Cd4Te2SeS (space group I-4) was studied in r2SCAN+rVV10, where its density equals 5.57 g/cm³, its energy above competing phases equals 14 meV/atom and its cohesive energy equals 2.64 eV/atom.
Pd5Se4 (space group P21/c) was studied in DFT-r2SCAN, where its volume equals 18.8 Å³/atom.
the EuGe2-type calcium disilicide (01-11) surface was studied in BEEF-vdW, on RPBE's structures, where its adsorption energy of H by BEEF-vdW equals -0.35 eV, its adsorption energy of CO by BEEF-vdW equals -0.47 eV and its adsorption energy of H less that of CO by BEEF-vdW equals 0.12 eV.
Ag2PbTeS2 (space group Imm2) was studied in r2SCAN+rVV10, where its shear modulus equals 9 GPa and its Young's modulus equals 26 GPa.
Ba3Bi2O8 (space group R-3m) was studied in a search for surface states (r2SCAN) (remark: may differ on a face or cut of like energy; the crystal distorts in a learned potential), where its computed semilocal surface band gap equals 1.59 eV.
Tl$_6$WO$_{12}$ (space group R-3) was studied in r2SCAN+rVV10, where its formation energy equals -1.17 eV/atom.
Within HSE06+D3, CdIn$_2$SnP$_4$ (space group I-42m) is found to have a volume of 24.6 Å³/atom.
Within RPBE, the Sc$_3$ZrO (111) surface (space group P4/mmm) (slab: large) (remark: relaxed again into space group Pm-3m) is found to have an adsorption energy of H by RPBE of -1.00 eV.
The (-112) surface of In2TeS5 (space group P1) was studied in DFT-r2SCAN, where its surface energy equals 0.24 J/m2.
Cd4Te3S (space group P-43m) was studied in a search for surface states (r2SCAN+rVV10), where its computed reach of empty surface states into the gap equals 0.00 eV, its computed reach of filled surface states into the gap equals 0.02 eV and its computed part of the gap that surface states fill equals 0.02 eV.
Within r2SCAN+rVV10, AgCuHgGeS4 (space group I-4) is found to have a volume of 21.1 Å³/atom.
the Mg$_4$NiPb (102) surface (space group P4/nbm) (spin-unpolarized) was studied in DFT-r2SCAN, where its surface energy equals 0.69 J/m2.
Within DFT-HSE06, LuYO2(O2) (space group P3m1) is found to have a computed least direct gap of 4.97 eV.
SrMg$_2$Bi$_2$ (space group P-3m1) was studied in r2SCANh, where its computed least direct gap equals 1.45 eV, its computed band gap with spin-orbit coupling equals 0.84 eV, its density equals 5.76 g/cm³ and its energy above competing phases equals -112 meV/atom.
Within r2SCAN+rVV10, Ag3Sb4Te8 (space group C2/m) is found to have a density of 6.97 g/cm³, an energy above competing phases of 45 meV/atom, a cohesive energy of 2.78 eV/atom and a states at Fermi level of 0.45 per eV per atom.
trigonal Bi$_2$Ge$_2$Te$_5$ was studied in r2SCAN+rVV10 (remark: without LO-TO splitting), where its highest zone-center phonon frequency equals 159 cm-1.
Within r2SCAN+rVV10, NdRhIn$_2$ (space group Cmcm) (remark: 4f levels left out) is found to have a computed band gap of 0.00 eV.
Within DFT-r2SCAN, a neutral vacant O site (VO) in IrMoO$_6$ (space group P2$_1$/c) is found to have a change of the net moment by a vacancy of 2.23 μB.
the NbSeBr$_3$ (110) surface (space group P2/c) (slab: large) was studied in the study of adsorption in HSE06 (starting from r2SCAN+rVV10's structures), where its adsorption energy of H by HSE06 equals 1.14 eV.
Ca2CdBi2 (space group Cmc21) was studied in r2SCAN+rVV10, where its volume equals 30.7 Å³/atom.
Experimentally, Pt3Zn (Pm-3m) has a volume of 14.75 Å³/atom (diffraction). Cu3Au-type Pt$_3$Zn was studied in r2SCANh, where its volume equals 14.7 Å³/atom.
Within DFT-r2SCAN, La17Sc6CrO36 (space group P1) is found to have a formation energy of -3.63 eV/atom.
Within DFT-r2SCAN, L10 NiPt is found to have an elongation of the equilibrium shape of 1, a flatness of the equilibrium shape of 1.01, a mean surface energy of the equilibrium shape of 1.85 J/m², a formation energy of a 5 nm particle of 0.069 eV per atom and a sphericity of the equilibrium shape of 0.91.
Within r2SCAN+rVV10, In2GeTe4 (space group I-4) is found to have a volume of 36.1 Å³/atom.